First-principles data

[PBE] BiSbSeTe2, neutral Bi-on-Sb antisite in a sheet, 20-atom cell: ionization potential (IP) = 5.27 eV
[RPBE] Tl2SnCl6 (space group Fm-3m), (111) surface, 17.8 Å film: ionization potential (IP) = 7.27 eV
[r2SCAN+D3(BJ)] Sb2Se3 (space group Pnma), atomically thin sheet, 3 layers: ionization potential (IP) = 5.13 eV; vs lab value: Sb2Se3 (orthorhombic, Pbnm setting, Pnma): ionisation energy = 5.13 eV ((100) face, XPS valence band edge and secondary electron cut-off)
[PBE] As2Se2S, atomically thin sheet: ionization potential (IP) = 5.28 eV